Simulation summary

ordered SnS0.5Se0.5, atomically thin sheet, on the lattice of Pb2SSe / DFT (PBE) (remark: doubtful: the k-points may have missed a band edge, or a crossing of bands) / ionisation energy 4.8 eV
monoclinic La5N4As (#12) / PET-MAD-S 1.6 (machine-learned potential) / average volume per atom 20 Å3/atom
4H-ZnSe (#186) / DFT (PBEsol) (remark: without LO-TO splitting) / highest Γ-point phonon frequency 237 cm^-1; vs experiment: ZnSe (zinc blende, F-43m): highest zone-centre phonon 205 cm⁻¹ (powder, 300 K, Raman scattering)
orthorhombic BaNb5VO16 (#38) / r2SCAN meta-GGA / total magnetic moment per atom 0.0 μB/atom